## ordered Ga0.5Al1.5O3 (R-3, rhombohedral)
r2SCAN+rVV10 results
bulk modulus: 254 GPa

## ordered Hf1.5Zr0.5N (Pm, monoclinic)
DFT-r2SCAN results
cell volume per atom: 15.5 Å^3/atom

## ε1-Cu3Ge(001)
the study of adsorption in BEEF-vdW (on RPBE's structures) results
BEEF-vdW ensemble uncertainty in the S adsorption energy: 0.18 eV

## Zn2TeS (Pna21)
r2SCAN+rVV10 results
modulus of rigidity (G): 29 GPa
Young's modulus E: 77 GPa

## GdCoAl5 (P4/mmm)
r2SCAN+rVV10 results
bulk modulus: 100 GPa

## BaTe3 (P-42_1m, tetragonal)
DD-r2SCANH with spin-orbit coupling results
smallest vertical gap relative to the band gap Eg, both from DD-r2SCANH: 0.00 eV

## ordered Mg0.8Zn0.2S (I-4, tetragonal)
DFT-r2SCAN results
cell volume per atom: 22.0 Å^3/atom

## LaAl5 (Cmcm)
DFT-r2SCAN results
bulk modulus: 73 GPa

## AcNbO4 (I4_1/a, tetragonal)
DFT-HSE06 results
net magnetization: 0.00 μB per atom

## α-Li2O(110), atoms: as cut
band alignment in G0W0 (on r2SCAN's bands) results
IP (G0W0): 7.49 eV
EA (G0W0): -0.71 eV

## Ca2IrSi (R3m), (0001) surface, slab: large
DFT-r2SCAN results
ΔE_ads(CO) at the r²SCAN level: -1.409 eV

## CaGeN2(110) (I-42d, tetragonal), atoms: as cut
r2SCAN+rVV10 results
semilocal ionization energy: 5.23 eV
electron affinity χ from a semilocal functional: 1.71 eV

## CuFeO3 (R-3, rhombohedral)
DFT-HSE06 results
net magnetization: 0.60 μB per atom

## Hf2CuSi2(10-1) (C2/m, monoclinic)
learned potential, on a structure that it relaxed and DFT didn't results
ML-potential ΔE_ads(CO) on the ML-relaxed, not DFT-relaxed, structure: -2.73 eV

## V5B6 (Cmmm)
DFT-PBEsol results
volumetric mass density: 5.66 g/cc
E_hull (compound itself excluded from the hull): 5 meV/atom
DOS(EF): 0.36 per eV per atom

## Er3InS6 (Cmc2_1, orthorhombic)
the study of doping limits (r2SCAN, against HSE06's band edges) results
n-type doping limit (E_CBM − EF): 0.488 eV
p-type Fermi-level pinning energy above the valence-band maximum: 0.16 eV

## Hf3Si (P4_2/n, tetragonal), He in an interstitial position
DFT-r2SCAN results
He binding energy (one added atom): -2.27 eV
partial atomic volume of a single added He atom: 5.1 Å³
Δμ_tot of the cell upon incorporation of a single He atom: 0.00 μ_B

## Li2ReBr6 (P-31m), (11-23) surface
r2SCAN+rVV10 results
E_surf: 0.22 J/m²

## As4Te4(102) (P2_1/c, monoclinic)
r2SCAN+rVV10 results
E_surf: 0.26 J/m²

## BaPd5(11-21) (P6/mmm, hexagonal), slab: large
DFT-r2SCAN results
r2SCAN-calculated oxygen adsorption energy ΔE_O: 0.40 eV

## Bi8CoIn3Nb4O28 (P2, monoclinic)
DFT-r2SCAN results
formation enthalpy: -1.93 eV atom⁻¹

## YSe3 (Cmcm, orthorhombic)
r2SCAN+D4 results
cell volume per atom: 23.2 Å^3/atom

## TaAl7 (Fm-3m, cubic)
DFT-r2SCAN results
net magnetization: 0.00 μB per atom

## LiNiSbO4 (Imma, orthorhombic)
r2SCAN+U results
bulk modulus: 114 GPa

## NiRuS4 (P21/c)
DFT-HSE06 results
calculated lowest direct bandgap: 1.82 eV

## MAX-phase Ti2GaC(20-21)
DFT-r2SCAN results
E_surf: 2.13 J/m²

## ZrIrSi (Pnma), (101) surface
the study of adsorption in BEEF-vdW (on RPBE's structures) results
BEEF-vdW ensemble uncertainty in the H adsorption energy: 0.06 eV

## orthorhombic AgInS2
DFT-r2SCAN results
cell volume per atom: 24.6 Å^3/atom
experiment: volume 24.22 Å³/atom (diffraction)

## CdGaON (Pna2_1, orthorhombic)
r2SCAN+rVV10 results
cell volume per atom: 13.4 Å^3/atom

## V4AlC3 MAX phase(10-12)
DFT-r2SCAN results
work function Φ: 3.80 eV

## geikielite (MgTiO3) (R-3)
r2SCAN, averaged at 300 K, over all directions results
avg. mh*: 4.16 m₀

## La10Cu2Sn3Bi3 (P-62m)
r2SCAN+rVV10 results
volumetric mass density: 7.45 g/cc
E_hull (compound itself excluded from the hull): 22 meV/atom
atomization energy per atom: 4.64 eV atom⁻¹
DOS(EF): 0.60 per eV per atom